PBE predicts that InAlAsSb (space group R3m) (remark: doubtful) has an electronic density of states near the Fermi level (within about 0.2 eV) of 0.052 states/eV per atom.

SevenNet-l3i5 (machine-learned potential) gives the titanium niobium nitride Ti2NbN3 (space group Immm) (+2.25% biaxial strain in the (001) plane) a volume per atom of 10.3 A^3/atom.

r2SCAN predicts that the titanium molybdenum nitride TiMoN2 (space group Cc) has an E_f of -1.11 eV atom⁻¹.

LDA predicts that the cobalt nickel silicide Co2NiSi6 (space group P-3m1) has an E_f of -0.59 eV atom⁻¹.

r2SCAN predicts that TiAl2NbCo8 (space group R3m) (remark: doubtful) has a computed energy gap of 0.00 eV.

SevenNet-l3i5 (machine-learned potential) gives La2TiScO6 (space group R-3) an E_f of -3.35 eV atom⁻¹.

MACE-MPA-0 (machine-learned potential) predicts that ordered Sn0.5Si0.5C (space group P-4m2) has an E_f of 0.29 eV atom⁻¹.

HSE06@PBE gives HfSnS3O (space group Cm) (+3.6% uniaxial strain along [010]) a computed energy gap of 1.46 eV.

PBE predicts that rutile tungsten dioxide (space group P42/mnm) has an electronic density of states near the Fermi level (within about 0.2 eV) of 0.314 states/eV per atom.

PBE predicts that wurtzite MgO (space group P63mc) (-2.4% uniaxial strain along [1-100]) (remark: without LO-TO splitting) has a highest phonon wavenumber at q = 0 (without LO–TO splitting) of 522 cm-1. In experiments on unstrained MgO (rocksalt, Fm-3m), the highest zone-centre phonon is 396.5 cm⁻¹ (single crystal, 295 K, infrared reflectance).

PBEsol gives alpha-cadmium orthotellurate (-1.5% biaxial strain in the (010) plane) a mh* (harmonic average over directions) of 1.513 m_e, an energy relative to the unstrained structure of 3.704 meV/atom and a mean in-plane stress (negative in compression) of -2.998 GPa.

PBE gives the mercury zinc gallium antimonide HgZnGaSb2 (space group P2/m) a ⟨d⟩ from the Sb site to its 5 NNs of 2.959 angstrom.

GFN1-xTB (tight binding) gives a two-dimensional (2D) nanosheet of ZrPtS2Se2 (+4.5% uniaxial strain along a shortest lattice vector, other dimensions held) (remark: doubtful) a me* of 0.67 m_e.

PBEsol predicts that Hf2ZrGeO8 (space group C222) has a computed Eg^dir of 3.957 eV.

LDA predicts that the titanium nickel silicide Ti3NiSi4 (space group Pm) has a shortest Ni–X distance (X in the first shell) of 2.252 angstrom and a largest Ni–ligand distance in the first coordination shell of 2.838 angstrom.

SevenNet-0 (machine-learned potential) predicts that the rubidium potassium aluminum chloride RbKAl2Cl8 (space group Cmmm) has a min. optical phonon freq. at Γ (imag. as negative) of -48.13 cm-1.

PBEsol+D3(BJ) predicts that Cd5ZnS5Se (space group P31m) has a mh* (harmonic average over directions) of 0.305 m_e.

PET-OMat-S (machine-learned potential) predicts that the niobium tungsten carbide Nb3W3C5 (space group Cm) has an E_f of -0.22 eV atom⁻¹.

PBEsol gives intermetallic YFe3GaBi (space group P-6m2) (+1.5% uniaxial strain along [1-100]) an electronic density of states near the Fermi level (within about 0.4 eV) of 0.667 states/eV per atom, a highest spin moment of any atom of 2.095 μ_B, an energy relative to the unstrained structure of 1.613 meV/atom and a uniaxial stress (+ tensile, − compressive) of 2.089 GPa.

PBEsol gives KLaTi2O6 (space group P4/mmm) a volume per atom of 11.8 A^3/atom.

PBE predicts that CaCd2S3 (space group Cmmm) (remark: doubtful: it includes the strain energy of another functional's geometry) has an E_f of -0.75 eV atom⁻¹.

optB88-vdW predicts that ordered GeS0.75Se1.25 (space group C2) (+2% biaxial strain in the (001) plane) has a mh* (harmonic average over directions) of 1.803 m_e, an energy relative to the unstrained structure of 3.948 meV/atom and a mean in-plane stress (negative in compression) of 1.134 GPa.

PBE predicts that intermetallic LaPdGa6 (space group P4/mmm) (-2.4% biaxial strain in the (110) plane) has a strain along the (110) plane normal of 3.213 %.

MS2 gives ZrTi2N3 (space group Cmcm) an electronic density of states near the Fermi level (within about 0.4 eV) of 0.392 states/eV per atom.

PBEsol+D3 predicts that AlN (aluminum nitride) has a Voigt–Reuss–Hill shear modulus of 118.4 GPa, a VRH-averaged elastic modulus E of 296.9 GPa, a total energy with respect to the NaCl-type structure of -31.74 meV/atom, a Hill-averaged Poisson ratio of 0.254 and an empirically predicted hardness HV of 17.88 GPa. In experiments on it, the shear modulus is 131 GPa, the Young's modulus is 345 GPa (bulk value), the Poisson's ratio is 0.25 (ceramic, 298 K) and the Knoop hardness is 1200 kgf/mm², or 11.77 GPa (ceramic, 100 g load).

PBEsol gives the zirconium niobium nitride ZrNbN2 (space group R-3m) an E_f of -1.60 eV atom⁻¹.

AM05+U gives the lead hafnium titanium oxide Pb2HfTiO6 (space group P4/mmm) a computed energy gap of 2.01 eV.

PW91 gives FeS (iron(II) sulfide) (space group Pnma) (remark: doubtful: it includes the strain energy of another functional's geometry) an E_f of -0.30 eV atom⁻¹. Experimentally, FeS (α, P-62c) has a formation enthalpy of -100 kJ/mol, or -0.5182 eV/atom (298 K).

revPBE gives intermetallic PdCo5 (space group P-6m2) a net magnetization of 1.46 μ_B/atom.

PBEsol gives the cadmium zinc mercury telluride CdZnHg2Te4 (space group P-42m) (+3% uniaxial strain along [001]) an energy relative to the unstrained structure of 2.452 meV/atom and a uniaxial stress (+ tensile, − compressive) of 0.867 GPa.

r2SCAN+D3(BJ) predicts that In4Ga4SSe7 (space group P3m1) (+1.5% biaxial strain in the (0001) plane, other dimensions held) has a me* of 0.16 m_e.

MACE-MPA-0 (machine-learned potential) predicts that PbSb2O6-type calcium metaantimonate has an E_f of -2.09 eV atom⁻¹.